DFT results

Task: estimate the LDA result for TaZr$_2$C$_3$ (space group P$\bar{3}$m1, no. 164).
Answer: density of states within about 0.2 eV of the Fermi level 0.261 states/eV per atom

Q: What does r²SCAN+rVV10 give for a sheet of SnO (space group Pmn21) (3 layers)?
A: The cleavage energy is 0.39 J/m2.

Q: What does HSE06 give for the (1 0 0) surface of ZrMgLi$_2$O$_4$ (space group I$\bar{4}$m2, no. 119) (10.5 Å film)?
A: The ionization energy is 6.17 eV.

Q: What does HSE06@PBE give for the (1 1 0) surface of zinc-blende MgSe (8.4 Å film)?
A: The ionization energy is 6.95 eV.

Q: What does PBEsol give for a two-dimensional structure of Ga$_2$AlN$_3$ (space group Fmm2, no. 42) (3 layers)?
A: The ionization energy is 5.66 eV.

Q: What does PBE+rVV10L give for a two-dimensional structure of orthorhombic GeSe (4 layers)?
A: The ionization energy is 4.53 eV.
When GeSe (orthorhombic (GeS-type, Pnma)) is measured, the ionisation energy is 5.47 eV (photoemission).

Q: What does MACE-MPA-0 (machine-learned potential) give for Cu$_5$Pt (space group C2/m, no. 12)?
A: The bulk modulus is 147 GPa.

Q: What does rev-vdW-DF2 give for a two-dimensional structure of 2H-GaS (3 layers)?
A: The electron affinity is 4.16 eV.

Q: What does HSE06 give for Ga incorporated on the Sn sublattice (Ga$_{\mathrm{Sn}}$) in rhombohedral Sn$_2$K$_2$O$_3$ (1 in 8) (remark: doubtful)?
A: The net spin moment of the cell is 1 μB.

Q: What does HSE06 give for neutral antisite Al on the Sb sublattice (Al$_{\mathrm{Sb}}$) (next to 1 Al and 3 In) in ordered In$_{0.5}$Al$_{0.5}$Sb (space group P3m1, no. 156) (36-atom cell) (remark: doubtful: the k-mesh, or the interpolation on it, may be too coarse)?
A: The net spin moment of the cell is 2 μB and the largest spin moment on one atom is 0.106 μB.

Q: What does PET-OMat-S+D3(BJ) (machine-learned potential) give for Ga4TeSeS2 (space group P3m1)?
A: The volume is 24.1 Å³/atom.

Q: What does GFN1-xTB (tight binding) give for Ge$_3$C (space group P$\bar{4}$m2, no. 115)?
A: The volume is 18.3 Å³/atom.

Q: What does PBEsol give for Hg incorporated on the Al sublattice (Hg$_{\mathrm{Al}}$) (site 2 of 2) in AlGa$_2$As$_3$ (space group P3m1, no. 156) (1 in 6)?
A: The lattice constant a is 4.038 Å, the lattice constant c is 19.74 Å, the mean distance from the doped site to its 4 nearest neighbours is 2.587 Å and the change in volume per atom is 0.981 %.

Task: estimate the PBEsol result for Ge substituting for P in chalcopyrite NaPN2 (space group I-42d) (1 in 8).
Answer: calculated widest gap near the Fermi level 4.574 eV and calculated gap between filled and empty levels 0.000 eV

Q: What does LDA give for the (0 0 1) surface of C54-TiSi$_2$ (10.7 Å film)?
A: The work function is 3.95 eV.
Experiment gives TiSi2 (Fddd) a work function of 4 eV.

Task: estimate the r²SCAN+rVV10 result for Nb substituting for W in WMoS3Se (space group P3m1) (1 in 4) (remark: doubtful: it includes the strain energy of another functional's geometry).
Answer: substitution energy -0.91 eV

Task: estimate the PBE0@PBE result for a sheet of BN (space group P-6m2) (5 layers).
Answer: ionization energy 6.96 eV

Task: estimate the HSE06@PBE result for CsAlBr4 (space group Pnma).
Answer: calculated band gap 5.41 eV

Q: What does HSE06@PBE give for Li$_4$PH (space group I4$_1$/a, no. 88)?
A: The calculated band gap is 1.92 eV.

Task: estimate the B3LYP result for Cd incorporated on the Al sublattice (Cd$_{\mathrm{Al}}$) in AlYO$_3$ (space group R$\bar{3}$c, no. 167) (25% Cd).
Answer: calculated widest gap near the Fermi level 5.475 eV, calculated gap between filled and empty levels 0.000 eV, net spin moment of the cell 1 μB and largest spin moment on one atom 0.139 μB

Q: What does PBEsol give for S incorporated on the N sublattice (S$_{\mathrm{N}}$) in NiLaBN (space group P4/nmm, no. 129) (12.5% S)?
A: The density of states within about 0.4 eV of the Fermi level is 0.422 states/eV per atom.

Q: What does PBE give for the (0 1 0) surface of AlBN$_2$ (space group Cm, no. 8) (5.3 Å film)?
A: The surface energy is 1.66 J/m2.

Q: What does r2SCAN give for B incorporated on the C sublattice (B$_{\mathrm{C}}$) in ZnCaC$_2$O$_6$ (space group R$\bar{3}$, no. 148) (1 in 8)?
A: The lattice constant a is 4.813 Å, the lattice constant c is 16.07 Å, the mean distance from the doped site to its 3 nearest neighbours is 1.361 Å and the change in volume per atom is 0.375 %.

Task: estimate the LDA result for tiemannite (HgSe).
Answer: volume 28.1 Å³/atom
Experiment gives HgSe (F-43m) a volume of 28.07 Å³/atom (diffraction).

Q: What does PBE give for a neutral Ta vacancy (V$_{\mathrm{Ta}}$) in SnTaS$_2$ (space group P6$_3$/mmc, no. 194) (32-atom cell, from the pure elements)?
A: The formation energy is 4.46 eV.

Q: What does PBE give for the (1 1 0) surface of Heusler MnCo$_2$Si (5.9 Å film)?
A: The density of states within about 0.2 eV of the Fermi level is 0.834 states/eV per atom, the spin polarisation near the Fermi level is 9.01 % and the largest spin moment on one atom is 3.319 μB.

Task: estimate the rev-vdW-DF2 result for S incorporated on the Se sublattice (S$_{\mathrm{Se}}$) (site 1 of 4) in ordered W$_{0.5}$Mo$_{0.5}$SeTe (space group P3m1, no. 156) (1 in 12).
Answer: lattice constant a 3.410 Å, lattice constant c 27.08 Å, mean distance from the doped site to its 3 nearest neighbours 2.425 Å and change in volume per atom -0.514 %

Q: What does r²SCAN+rVV10 give for the (010) surface of Co4HfZrSi4 (space group C2/m) (3.7 Å film) (remark: doubtful: it includes the strain energy of another functional's geometry)?
A: The surface energy is 2.82 J/m2.

Q: What does LDA give for S incorporated on the C sublattice (S$_{\mathrm{C}}$) (next to 2 Mo, 1 V and 3 W) in MoW$_2$V$_2$C$_3$N$_2$ (space group Cm, no. 8) (11.1% S)?
A: The density of states within about 0.4 eV of the Fermi level is 0.213 states/eV per atom.

Q: What does PET-MAD-S 1.6 (machine-learned potential) give for Nb incorporated on the P sublattice (Nb$_{\mathrm{P}}$) in LiPF$_6$ (space group R$\bar{3}$, no. 148) (1 in 4)?
A: The substitution energy is -3.15 eV.

Task: estimate the PBEsol result for a neutral Hf-on-Ta antisite (site 2 of 2) in HfTa2NbC4 (space group P2/m) (32-atom cell, from the pure elements).
Answer: formation energy -0.62 eV

Q: What does PBE give for Hf$_3$SnO$_8$ (space group Immm, no. 71)?
A: The volume is 12.8 Å³/atom.